{"formula": "NaMnAs", "sg": "P4/nmm", "case": "neutral sodium-site vacancy (V_Na), cell size N_atoms = 24", "xc": "GGA-PBEsol", "remark": "doubtful", "total magnetic moment per cell [μB]": 0.000, "maximum local spin moment [μB]": 3.183}
{"formula": "monoclinic hafnium oxide", "sg": "P21/c", "case": "neutral hafnium-site vacancy (V_Hf), cell size N_atoms = 24", "xc": "GGA-PBEsol", "mean radial shift ⟨Δr⟩ of the defect's first neighbours (negative if inward) [Å]": 0.198, "largest displacement of a host atom [Å]": 0.509}
{"formula": "zirconium tetrachloride", "sg": "P-1", "case": "bromine atom occupying a chlorine lattice site (Br_Cl) (1-fold site), site fraction 1/24", "xc": "MACE-MPA-0+D3(BJ) (machine-learned potential)", "ΔE_sub [eV]": 0.37}
{"formula": "β-tin silicon", "sg": "I41/amd", "case": "neutral hydrogen at an interstitial site (H_i), 32-atom simulation cell, with respect to the elemental phases", "xc": "MACE-MPA-0 (machine-learned potential)", "remark": "doubtful", "energy of formation [eV]": 0.66}
{"formula": "(10-10) lanthanum yttrium oxide surface", "sg": "R32", "case": "slab thickness = 6.9 Å", "xc": "r²SCAN", "EA [eV]": 1.34}
{"formula": "ordered W0.5Mo0.5SeTe", "sg": "P-6m2", "xc": "LDA", "formation energy per atom [eV per atom]": -0.40}
{"formula": "ReSTe", "sg": "R3m", "case": "isolated sheet, thickness of 3 layers", "xc": "PBE+D3(BJ)", "DOS near EF (about ±0.2 eV) [states/eV per atom]": 0.826}
{"formula": "Sr2HfTiO6", "sg": "I4/m", "case": "(100) surface, 8.4 Å film", "xc": "GGA-PBE", "valence band maximum below the vacuum level [eV]": 5.89}
{"formula": "(110) rock-salt rubidium hydride surface", "case": "slab thickness = 8.4 Å", "measured": "bulk RbH (Fm-3m): band gap 4.91 eV (powder, optical transmission)", "xc": "optB86b-vdW", "theoretical band-gap energy [eV]": 1.88}
{"formula": "In2Ga4P3Sb3", "sg": "Pmm2", "case": "neutral antimony antisite on the indium site (Sb_In), cell size N_atoms = 24", "xc": "r²SCAN", "DOS near EF (about ±0.4 eV) [states/eV per atom]": 0.138}
{"formula": "(100) orthorhombic nickel germanide surface", "sg": "Pnma", "case": "slab thickness = 8.1 Å", "xc": "r²SCAN", "DOS near EF (about ±0.2 eV) [states/eV per atom]": 0.556}
{"formula": "ordered CdS0.75Se0.25", "sg": "Pmm2", "case": "manganese atom occupying a cadmium lattice site (Mn_Cd) (next to 4 S), site fraction 1/16", "xc": "GGA-PBE", "ΔE_sub [eV]": 0.21}
{"formula": "ordered Si0.5Ge2.5N4", "sg": "Pm", "case": "neutral nitrogen-site vacancy (V_N) (site 1 of 8), cell size N_atoms = 28", "xc": "mBJ", "total magnetic moment per cell [μB]": 1, "maximum local spin moment [μB]": 0.201}
{"formula": "ordered GaSe0.5S0.5", "case": "isolated sheet", "xc": "HSE06", "remark": "doubtful", "valence band maximum below the vacuum level [eV]": 6.03}
{"formula": "(001) Rb5H4Cl surface", "sg": "I4/mmm", "case": "slab thickness = 9.3 Å", "xc": "HSE06@PBE", "theoretical band-gap energy [eV]": 3.46}
{"formula": "(100) Co4Pt2Ni surface", "sg": "C2/m", "case": "slab thickness = 12.7 Å", "xc": "EAM (force field)", "surface energy [J/m2]": 2.43}